| Formula | Symmetry | Method | Remark | Result | experiment |
|---|---|---|---|---|---|
| rock-salt YbS | - | BEEF-vdW | the same as without the splitting, since it is a metal in BEEF-vdW | NAC-corrected ω_max at Γ 194 cm⁻¹ | zone-centre LO phonon = 272 cm⁻¹ (IR) |
| D022 NbAl3 | I4/mmm | PBE0 | - | average volume per atom 16 Å³/atom | - |
| mullite-type PbAlO(BO3) | - | LAK | - | G_iso 53.4 GPa; isotropic modulus of elasticity E 134 GPa; orientation-averaged Poisson's ratio 0.249; C11 90.1 GPa; C12 38.6 GPa; C13 87.9 GPa | - |
| brannerite-type MgV2O6 | C2/m | HSE06+D3 | - | E_form -2.5 eV atom⁻¹ | formation enthalpy = -2.5353 eV/atom (298 K) |
| kyawthuite (BiSbO4) | - | LAK | - | average volume per atom 14 Å³/atom | volume = 12.86 Å³/atom (293 K, diffraction) |
| claudetite (As2O3) | P2_1/c | LAK | - | E_form -1.3 eV atom⁻¹ | formation enthalpy = -313 kcal/mol for As4O6, or -1.36 eV/atom (monoclinic, 298 K) |
| Au | Fm-3m | HSE06 | - | C33 165 GPa; C44 35.3 GPa; C66 35.3 GPa | C44 = 41.5 GPa (single crystal) |
| MoPt | Pmma | rev-vdW-DF2 | - | average volume per atom 15 Å³/atom | - |
| cubic Laves phase LaRh2 | - | vdW-DF2 | - | average volume per atom 21 Å³/atom | volume = 18.63 Å³/atom (diffraction) |
| NaIn(TeO3)2 | Pbca | HSE06+D3 | - | E_form -1.4 eV atom⁻¹ | - |
| CeSn3 | Pm-3m | PBE+D3 | - | E_form -0.6 eV atom⁻¹ | formation enthalpy = -234.4 kJ/mol (powder, direct calorimetry) |
| spinel FeCr2O4 | - | RPBE | - | E_form -1.6 eV atom⁻¹ | formation enthalpy = -1444.7 kJ/mol (chromite, 298 K) |